{"formula": "Fe3Ga5O12", "sg": "P-6m2", "xc": "DFT (r2SCAN)", "maximum local magnetic moment [μ_B]": 3.53, "saturation magnetisation μ_0M_s [T]": 0.00, "magnetic energy difference ΔE = E_other − EFM (lowest-energy other order) [meV per magnetic atom]": -413}
{"formula": "potassium titanium fluoride (K5Ti3F14)", "sg": "P4/mnc", "xc": "r2SCAN+U", "remark": "the magnetic order is undecided", "maximum local magnetic moment [μ_B]": 0.72, "saturation magnetisation μ_0M_s [T]": 0.10, "magnetic energy difference ΔE = E_other − EFM (lowest-energy other order) [meV per magnetic atom]": 0.0}
{"formula": "Zr3Ti2Mn3", "sg": "C2", "xc": "DFT (r2SCAN)", "maximum local magnetic moment [μ_B]": 3.41, "saturation magnetisation μ_0M_s [T]": 0.20, "unsigned degree of spin polarisation at EF [%]": 21}
{"formula": "CoPt2Te4", "sg": "Fd-3m", "xc": "r2SCAN+rVV10", "maximum local magnetic moment [μ_B]": 1.20, "saturation magnetisation μ_0M_s [T]": 0.00, "unsigned degree of spin polarisation at EF [%]": 0.00, "magnetic energy difference ΔE = E_other − EFM (lowest-energy other order) [meV per magnetic atom]": -29}
{"formula": "manganese chromium telluride (Mn2CrTe3)", "sg": "Ibam", "xc": "DFT (r2SCAN)", "maximum local magnetic moment [μ_B]": 4.31, "saturation magnetisation μ_0M_s [T]": 0.00, "magnetic energy difference ΔE = E_other − EFM (lowest-energy other order) [meV per magnetic atom]": -97}
{"formula": "GeV2Se5", "sg": "R-3m", "xc": "r2SCAN+rVV10", "remark": "the magnetic order is undecided", "maximum local magnetic moment [μ_B]": 1.84, "saturation magnetisation μ_0M_s [T]": 0.27, "unsigned degree of spin polarisation at EF [%]": 76, "magnetic energy difference ΔE = E_other − EFM (lowest-energy other order) [meV per magnetic atom]": 0.0}
{"formula": "Ag2TaXeF11", "sg": "C2/c", "xc": "DFT (r2SCAN)", "maximum local magnetic moment [μ_B]": 0.38, "saturation magnetisation μ_0M_s [T]": 0.00, "magnetic energy difference ΔE = E_other − EFM (lowest-energy other order) [meV per magnetic atom]": -15}
{"formula": "yttrium boride (Y7B)", "sg": "Amm2", "xc": "DFT (r2SCAN)", "remark": "the magnetic order is undecided", "maximum local magnetic moment [μ_B]": 0.45, "saturation magnetisation μ_0M_s [T]": 0.21, "unsigned degree of spin polarisation at EF [%]": 4, "magnetic energy difference ΔE = E_other − EFM (lowest-energy other order) [meV per magnetic atom]": 2}
{"formula": "strontium niobium arsenide (Sr3Nb2As4)", "sg": "P2", "xc": "DFT (r2SCAN)", "maximum local magnetic moment [μ_B]": 0.29, "saturation magnetisation μ_0M_s [T]": 0.01, "unsigned degree of spin polarisation at EF [%]": 10, "magnetic energy difference ΔE = E_other − EFM (lowest-energy other order) [meV per magnetic atom]": -9}
{"formula": "Ni2NdSbO6", "sg": "P63/m", "xc": "r2SCAN+U+rVV10", "remark": "4f moments left out", "maximum local magnetic moment [μ_B]": 1.69, "saturation magnetisation μ_0M_s [T]": 0.00, "magnetic energy difference ΔE = E_other − EFM (lowest-energy other order) [meV per magnetic atom]": -6}
{"formula": "Fe14O21·3H2O", "sg": "C2", "xc": "r2SCAN+U+rVV10", "maximum local magnetic moment [μ_B]": 3.94, "saturation magnetisation μ_0M_s [T]": 0.00, "magnetic energy difference ΔE = E_other − EFM (lowest-energy other order) [meV per magnetic atom]": -255.7}
{"formula": "La2NiO4", "sg": "Cmce", "xc": "r2SCAN+U", "maximum local magnetic moment [μ_B]": 1.61, "saturation magnetisation μ_0M_s [T]": 0.00, "magnetic energy difference ΔE = E_other − EFM (lowest-energy other order) [meV per magnetic atom]": -120, "measured": "ordered moment = 1.7 μB (for Ni, roughly, by neutron diffraction)"}